DFT (PBEsol) gives BaCdGe (P6₃/mmc) an enthalpy of formation of -0.50 eV atom⁻¹.
PET-OMat-S (machine-learned potential) gives Cs2CaMnBr6 (P-3m1) a lowest Γ-point phonon frequency excluding acoustic modes (imaginary reported as negative) of 18.12 1/cm.
evGW0@PBEsol gives Li₂CaCd₂Te₄ (C2/m) a calculated bandgap energy of 2.27 eV.
PET-OMat-S (machine-learned potential) predicts that Mg2SiO4 (Fd-3m) has an average lattice thermal conductivity at room temperature of 28.55 W/mK and an orientation-averaged phonon thermal conductivity at room temperature for isotopically pure material of 29.36 W/mK. In experiments on Mg2SiO4 (forsterite, Pnma), the thermal conductivity is 3 W/(m K) (ceramic, 298 K).
SevenNet-0 (machine-learned potential) predicts that Tl₂CdZnF₆ (P4/mmm) ((001) biaxial strain, ε = +2.4%) has an elastic strain energy of 5.843 meV/atom and an average in-plane stress (tensile positive) of 2.263 GPa.
HSE06 hybrid DFT gives Sn₃SiGe₄ (Pmm2) (at 3 GPa) (remark: doubtful) a calculated direct band gap of 0.286 eV.
r2SCAN+D3(BJ) gives w-boron nitride ((11-20) biaxial strain, ε = -0.5%) an average volume per atom of 5.8 A^3/atom. In experiments on unstrained BN (F-43m), the volume is 5.91 Å³/atom (diffraction).
WC predicts that Ca₃NSb (P6₃/mmc) has an effective mass of electrons of 0.43 m_e.
r2SCAN+D4+SOC predicts that Ca₂Cu₂Ga (C2/m) has an electronic DOS in a window of about ±0.4 eV centered on the Fermi energy of 0.471 states/eV per atom.
DFT-LDA gives purple plague (AuAl2) (Fm-3m) (remark: without LO-TO splitting) a highest optical phonon frequency at Γ of 271 1/cm.
MACE-MPA-0 (machine-learned potential) gives AgCd₂GaO₄ (Pmn2₁) (remark: without LO-TO splitting) a highest optical phonon frequency at Γ of 592 1/cm.
PBEsol+DMFT gives Mn₂GaSi (Immm) a largest long-lived d-shell local moment in the paramagnetic state of 1.930 μ_B and a maximum instantaneous local moment of a d shell of 2.564 μ_B.
DFT (PBEsol) predicts that Cu₅InTe (P4/mmm) has an electronic DOS in a window of about ±0.2 eV centered on the Fermi energy of 0.289 states/eV per atom, a shear modulus (VRH average) of 33.80 GPa, an E_VRH of 91.73 GPa, an elastic stiffness constant C11 of 128.1 GPa, an elastic stiffness constant C12 of 89.96 GPa and an elastic stiffness constant C13 of 93.54 GPa.
PET-OMAD-S (machine-learned potential) predicts that RuCuAl₄ (P3m1) has a lowest Γ-point phonon frequency excluding acoustic modes (imaginary reported as negative) of 75.25 1/cm.
PET-OMat-S (machine-learned potential) gives Ag₃VS₃Se (R3m) an elastic stiffness constant C44 of 17.46 GPa, a Hill-averaged Poisson ratio of 0.259, an aggregate compressional wave velocity V_P of 3.215 km/s, a transverse sound velocity v_t of the polycrystalline aggregate of 1.833 km/s and an elastic Debye temperature θ_D of 199.8 K.
DFT-LDA gives Mo₂AlRh (P4/mmm) an enthalpy of formation of -0.26 eV atom⁻¹.